Computed values

At the DFT-r2SCAN level, CsCuS₆ (P1̄, no. 2) shows an average volume per atom of 26 Å³ per atom. In the lab, CsCuS6 (P-1) shows a volume of 25.24 Å³/atom (diffraction).
At the vdW-DF2 level, pyrite-type ruthenium diselenide shows an average volume per atom of 20 Å³ per atom. In the lab, it shows a volume of 17.41 Å³/atom (diffraction).
At the r2SCAN+rVV10 level, NbAu₂ (P6/mmm, no. 191) shows an average volume per atom of 17 Å³ per atom. In the lab, it shows a volume of 16.69 Å³/atom (diffraction).
According to optB86b-vdW, Li₃NiCoMnO₆ (C2, no. 5) has an average volume per atom of 8 Å³ per atom.